CdTe (R-3m) | rev-vdW-DF2 | volume: 32.6 Å³/atom [experiment: CdTe (F-43m): volume = 34.01 Å³/atom (diffraction)]
Nb3MoCu2Al6 (P3m1) | r2SCAN | volume: 14.8 Å³/atom
V3Au (Pm-3m) | PBEsol | volume: 14.1 Å³/atom [experiment: volume = 15.57 Å³/atom (diffraction)]
MgZnSSe (R3m), (10-10) biaxial strain, ε = -2% | AM05 | volume: 22.4 Å³/atom